Calculated properties

DFT (r2SCAN) predicts that hexagonal BaCaNH (P6_3mc, no. 186) (+1.2% uniaxial strain along [0001]) has a volume of 19.5 Å³/atom.
DFT (r2SCAN) predicts that tetragonal Cu3SbSe4 (I-42m, no. 121) (-0.75% biaxial strain in the (110) plane) has a volume of 22.5 Å³/atom. In experiments on unstrained Cu3SbSe4 (I-42m), the volume is 22.59 Å³/atom (diffraction).
DFT (LDA) gives monoclinic Pb3HgSSe3 (Pm, no. 6) a volume of 31.8 Å³/atom.
DFT (r2SCAN) predicts that orthorhombic InPS3 (Immm, no. 71) has a volume of 24.8 Å³/atom.
DFT (PBEsol) predicts that InGa6As5Bi2 (Imm2) has a volume of 25.9 Å³/atom.
rev-vdW-DF2 predicts that tetradymite-type Bi2Se2Te (+4.5% biaxial strain in the (11-20) plane) has a volume of 32.9 Å³/atom. As measured, unstrained Bi2Se2Te (R-3m) has a volume of 29.43 Å³/atom (diffraction).
DFT (r2SCAN) predicts that monoclinic AgCuGa2Te3Se (Cm, no. 8) has a volume of 27.5 Å³/atom.
PET-MAD-S 1.6 (machine-learned potential) predicts that tetragonal IrCuZnGa (I-4m2, no. 119) has a volume of 13.3 Å³/atom.
GFN1-xTB (tight binding) predicts that trigonal B4P2NSb (P3m1, no. 156) has a volume of 11.8 Å³/atom.
DFT (PBEsol) gives orthorhombic UGa (Cmmm, no. 65) (started as Cmmm) (remark: doubtful) a volume of 19.1 Å³/atom. Experimentally, UGa (Cmcm) has a volume of 21.03 Å³/atom (diffraction).
DFT (r2SCAN) gives rhombohedral La4Ti3O12 (R-3, no. 148) a volume of 12.3 Å³/atom. Experimentally, La4Ti3O12 (R-3) has a volume of 12.33 Å³/atom (diffraction).
hybrid DFT (HSE06) predicts that monoclinic CsKNH5 (Cm, no. 8) has a volume of 18.7 Å³/atom.
DFT (PBEsol) gives orthorhombic Mg3PdAu5Zn3 (Imm2, no. 44) (+1.5% uniaxial strain along [100]) a volume of 15.9 Å³/atom.
DFT (r2SCAN) gives monoclinic La5V2O12 (C2/m, no. 12) (no spin) a volume of 14.8 Å³/atom.
DFT (PBEsol) predicts that cubic HfZrAl4 (F-43m, no. 216) has a volume of 17.2 Å³/atom.
HSE06+D3 gives triclinic C4H6N4O3Se2 (P-1, no. 2) (at 2 GPa) a volume of 10.3 Å³/atom.